DFT results

Formula & Symmetry & System & Functional & Average volume per atom [Å³ per atom] & lab value \\
\hline
AlH3 & R-3c & -0.8% biaxial strain in the (0001) plane & r²SCAN & 8.2 & unstrained AlH3 (Pnnm): volume = 9.52 Å³/atom (293 K, diffraction) \\
tetragonal CrNbN$_{2}$ & #123 & +1.5% strain applied along the [100] axis & PET-OMat-S (machine-learned potential) & 10.2 & - \\
La2TiRuO6 & P4/mmm & - & PBEsol & 12.0 & - \\
hexagonal Pt$_{6}$NbSi$_{6}$ & #191 & external pressure of 10 GPa & SCAN & 14.2 & - \\
trigonal WNb$_{6}$C$_{2}$O$_{5}$ & #156 & - & PET-OMAD-S (machine-learned potential) & 11.8 & - \\
ZrCoBi & F-43m & - & PBE & 20.0 & - \\
rhombohedral ordered W$_{0.5}$Mo$_{0.5}$ & #166 & external pressure of 6 GPa & PET-OMat-S (machine-learned potential) & 16.1 & - \\
TiOHCl & Pmm2 & +0.8% biaxial strain in the (001) plane & PBEsol & 12.2 & - \\